DFT results

| Crystal | Symmetry | Case | lab value | Theory | Remark | Top optical phonon [cm-1] |
|---|---|---|---|---|---|---|
| LiO | P42/mnm | -0.8% uniaxial strain along [100] | unstrained LiO (P63/mmc): highest zone-centre phonon = 790 cm⁻¹ (powder, Raman) | r2SCAN | without LO-TO splitting | 876 |
| CaAg<sub>3</sub>Ga<sub>2</sub> | Cmmm | - | - | HISS | without LO-TO splitting | 218 |
| LaAuAs | P6<sub>3</sub>/mmc | constrained to the LaPdAs lattice | - | SevenNet-l3i5 (machine-learned potential) | without LO-TO splitting | 171 |
| TiRuRhSn | F-43m | - | - | PET-MAD-S 1.6 (machine-learned potential) | without LO-TO splitting | 226 |
| HgPtCl<sub>6</sub> | C2/m | under uniaxial strain of -3% in the [001] direction | - | MACE-MPA-0+D3(BJ) (machine-learned potential) | without LO-TO splitting | 337 |
| NbF<sub>4</sub> | I4/mmm | under uniaxial strain of +2% in the [100] direction | - | rVV10 | without LO-TO splitting | 598 |
| SrMg<sub>3</sub>SnN<sub>4</sub> | Cm | +0.75% (001) biaxial strain | - | PBEsol | without LO-TO splitting | 698 |
| ordered Mg<sub>0.25</sub>Cd<sub>0.5</sub>Hg<sub>0.25</sub>Se | I-42m | -1.2% (001) biaxial strain | - | PET-MAD-S 1.6 (machine-learned potential) | without LO-TO splitting | 288 |